| Formula | Space group | experiment | Functional | Formation energy per atom [eV per atom] |
|---|---|---|---|---|
| orthorhombic Ca2NiAs2 | No. 36 | - | r2SCAN | -0.98 |
| monoclinic La2RhGe2 | No. 12 | - | r2SCAN | -0.93 |
| La2Ni3CuGe4 | P-4m2 | - | r2SCAN | -0.68 |
| orthorhombic ordered Hf0.5Ti1.5N | No. 38 | - | r2SCAN | -1.41 |
| orthorhombic ScZn | No. 62 | ScZn (Pm-3m): formation enthalpy -83 kJ/mol (298 K, high-temperature direct synthesis calorimetry) | r2SCAN | -0.36 |
| rhombohedral LiMnIn4Se8 | No. 160 | - | r2SCAN+rVV10 | -0.77 |
| P4N3Cl11 | R3 | - | r2SCAN+rVV10 | -0.78 |
| tetragonal TiNiRh4Zn2 | No. 123 | - | r2SCAN | -0.54 |
| monoclinic Au3InAl | No. 11 | - | r2SCAN | -0.26 |
| monoclinic InSb3(PO4)6 | No. 7 | - | r2SCAN | -2.08 |
| tetragonal Ca3Mn2AmO8 | No. 99 | - | r2SCAN+U | -2.81 |
| Y2Nb4Al3C3 | C2/c | - | r2SCAN | -0.65 |
| hexagonal TiRhSi | No. 189 | - | r2SCAN | -1.00 |
| TiNb4Sn | Cmmm | - | r2SCAN | -0.15 |
| monoclinic NiRuPt6 | No. 12 | - | r2SCAN | -0.03 |
| Sc5Ag | Cm | - | r2SCAN | -0.04 |
| cubic ScPdPtAl | No. 216 | - | r2SCAN | -1.11 |
| Ni4CuSb | C2/m | - | r2SCAN | 0.00 |
| orthorhombic Ba2Ta2O7 | No. 74 | - | r2SCAN | -3.25 |
| CaScPd2As2 | P63/mmc | - | r2SCAN | -1.09 |
| tetragonal La5MgAl4 | No. 123 | - | r2SCAN | -0.33 |
| Ag2Cu2F5 | Cm | - | r2SCAN | -1.38 |
| Hf3InC2 | P63/mmc | - | r2SCAN | -0.94 |
| Ho2CuB4O10 | P21/c | - | r2SCAN+U | -2.96 |
| tetragonal InGa2Bi2 | No. 127 | - | r2SCAN+rVV10 | 0.16 |
| Li6NIBr2 | C2/m | - | r2SCAN | -1.16 |
| C6H4ClCu2N5 | Cc | - | r2SCAN+rVV10 | 0.02 |
| orthorhombic SrNiGe | No. 62 | - | r2SCAN | -0.55 |
| cubic Sr2YBiO6 | No. 225 | - | r2SCAN | -2.58 |
| PtTeSe | P3m1 | - | r2SCAN+rVV10 | -0.42 |
| Ca3Pt5Al6 | Pmmn | - | r2SCAN | -1.04 |
| orthorhombic Ce2ReN3 | No. 71 | - | r2SCAN | -1.33 |